Computed values

r2SCAN+rVV10 gives Na2(NH3)H2 (Cm) a mean atomic volume of 12 Å3/atom.

r2SCAN+rVV10 gives BaSrMnTe3 (Pnma) a mean atomic volume of 35 Å3/atom.

r2SCAN+rVV10 predicts that Na5InCl6 (C2/m) has a mean atomic volume of 23 Å3/atom.

r2SCAN+rVV10 predicts that RbTlCuCl4 (P2_1/m) has a mean atomic volume of 28 Å3/atom.

r2SCAN predicts that PtTi3Te6 (R-3) has a mean atomic volume of 25 Å3/atom.

r2SCAN predicts that Nb3Mn8Fe (P3m1) has a mean atomic volume of 14 Å3/atom.

r2SCAN gives MgPt7As2 (I4/mmm) a mean atomic volume of 16 Å3/atom.

r2SCAN gives InVO4-V a mean atomic volume of 11 Å3/atom. When InVO4 (Cmcm) is measured, the volume is 13.53 Å³/atom (diffraction).

r2SCAN+U gives Ba2NdMoO6 (C2/m) a mean atomic volume of 16 Å3/atom. When Ba2NdMoO6 (P-1) is measured, the volume is 15.36 Å³/atom (diffraction).

r2SCAN+rVV10 predicts that CsK6O2 (P-31m) has a mean atomic volume of 55 Å3/atom.

r2SCAN predicts that Fe3Co4 (R3m) has a mean atomic volume of 11 Å3/atom.

r2SCAN gives AgAuF6 (P312) a mean atomic volume of 15 Å3/atom.

r2SCAN gives ZnGa9Al2 (P4/mmm) a mean atomic volume of 18 Å3/atom.

r2SCAN+rVV10 gives NaYGeCl6 (P-31c) a mean atomic volume of 26 Å3/atom.

r2SCAN+rVV10 gives Ba5SrBi4 (C2/m) a mean atomic volume of 45 Å3/atom.

r2SCAN+rVV10 predicts that V4MoSe10 (R3m) has a mean atomic volume of 21 Å3/atom.